Simulation summary

CuS in P4_2/mmc, tetragonal by WC => electronic density of states near the Fermi level (within about 0.2 eV) 0.377 states/eV per atom, ⟨vF⟩ 6.450 10⁵ m/s
MgSnZn2O4 in P-42m, tetragonal, -0.8% uniaxial strain along [001] by DFT-PBEsol (remark: doubtful) => harmonic mean of the directional hole effective masses 1.539 mₑ
L12 FePd3 by DFT-PBE => lattice parameter along the a axis 3.888 Å, ρ 10.60 g/cm^3, mean nearest-neighbor separation 2.749 Å; vs lab value: a = 3.854 Å (AuCu3 type, 296 K, partially ordered, 12% Pd on Fe sites, X-ray powder diffraction)
Mn2NiO3 in P-3m1, -0.8% uniaxial strain along [0001] by DFT-PBE => maximum atom-resolved spin moment 4.017 Bohr magnetons
Cd3SSeTe in Cm, monoclinic, Cm order with 57% unlike pairs by PET-OMat-S (machine-learned potential) => ΔE relative to the Cm ordered structure (71% unlike pairs) 1.635 meV per atom
Ta2C in R-3m, rhombohedral by DFT-PBEsol => lowest zone-center optical phonon frequency (negative if imaginary) 135.8 cm⁻¹
NbP in Fm-3m, cubic by DFT (LDA) (remark: doubtful: it includes the strain energy of another functional's geometry) => relative energy E_rel (reference: I41md structure) 406.1 meV per atom
GeSi2 in C2/m, +3% biaxial strain in the (001) plane by DFT-PBEsol => V/N 21.9 Å^3/atom
RhNi2Cu2 in I4/mmm, tetragonal by vdW-DF-C09 => net magnetization 0.27 μB/atom
zinc blende AlN, -2% uniaxial strain along [001] by DFT-r2SCAN => static k value 8.0; vs lab value: AlN (F-43m): static permittivity 8.07 (film, from the ellipsometric dielectric function)
Zr2InC MAX phase by DFT-PBEsol (remark: doubtful: it includes the strain energy of another functional's geometry) => E_f -0.79 eV per atom
Al2PAs in P3m1, trigonal by B3LYP => calculated minimum vertical band gap 3.220 eV
Ta3NbSe16I2 in F222, orthorhombic, -2% uniaxial strain along [001] by DFT-PBEsol => V/N 25.5 Å^3/atom
2H-SnS2 in P-3m1, trigonal, -3.6% biaxial strain in the (0001) plane by DFT-HSE06 => calculated minimum vertical band gap 2.732 eV; vs lab value: unstrained SnS2 (CdI2 type (C6), P-3m1): smallest direct gap 2.88 eV (direct transition, optical absorption)
Ga2AlN3 in Immm, orthorhombic, +1% uniaxial strain along [001] by CHGNet 0.3.0 (machine-learned potential) => energy difference ΔE with respect to the unstrained lattice 0.540 meV per atom, applied uniaxial stress (σ > 0 for tension) 2.026 GPa
PdNiGe2 in P2_1/m, monoclinic by DFT-PBEsol => E_f -0.43 eV per atom